As measured, PbBi6Te10 (R-3m) has a formation enthalpy of -333 kJ/mol (298 K). PET-OMat-S+D3(BJ) (machine-learned potential) gives PbBi6Te10 (R-3m) an enthalpy of formation of -0.24 eV/atom.
LDA predicts that Cs₂CuBiBr₆ (P4/mmm) (remark: doubtful: it includes the strain energy of another functional's geometry) has an enthalpy of formation of -1.29 eV/atom.
PBE gives YAlO3 (R32) (remark: doubtful) a reciprocal of the direction-averaged inverse hole effective mass of 1.732 mₑ.
r2SCAN gives HfTa₃Cr₂C₆ (C2) (opposite spins on successive (001) layers) (remark: doubtful: it includes the strain energy of another functional's geometry) an energy difference ΔE relative to the ferromagnetically initialised solution of 55.12 meV per Cr atom.
PBE+SOC predicts that SnSiO4 (F-43m) (at 5 GPa) (remark: doubtful) has a reciprocal of the direction-averaged inverse hole effective mass of 2.617 mₑ.
Stillinger-Weber (force field) predicts that ordered Cd₀.₅Hg₀.₅Se (R3m) (under biaxial strain of -3% in the (0001) plane, other dimensions fixed) has a strain energy of 20.47 meV per atom and a mean in-plane stress (negative in compression) of -4.139 GPa.
MEAM (force field) gives Mo (Im-3m) (+2.4% biaxial strain in the (001) plane) a strain energy of 27.35 meV per atom and a mean in-plane stress (negative in compression) of 11.11 GPa.
rev-vdW-DF2 gives ordered Mo₀.₂₅W₀.₇₅Te₂ (Imm2) (uniaxial strain ε = -2.25% along [001]) an a of 3.553 Å, a b lattice parameter of 28.31 Å, a length of lattice vector c of 5.986 Å, a crystallographic density D_x of 9.201 g/cm^3, a mean NN distance of 2.720 Å and a distance from tellurium to the closest atom in its first coordination shell of 2.717 Å.
LAK gives HfSnO₄ (P4̄m2) (remark: doubtful: it includes the strain energy of another functional's geometry) an enthalpy of formation of -2.86 eV/atom.
HSE06@PBE gives ordered Ge₀.₅Si₀.₅O₂ (Cmmm) ((100) biaxial strain, ε = +1%) a theoretical E_gap of 4.74 eV.
In the lab, Li3Sb (Fm-3m) shows a volume of 17.64 Å³/atom (diffraction). PET-OMAD-S (machine-learned potential) gives β-trilithium antimonide a V/N of 17.0 Å³/atom.
MACE-MPA-0 (machine-learned potential) gives LuY₂N₃ (Immm) an enthalpy of formation of -1.79 eV/atom.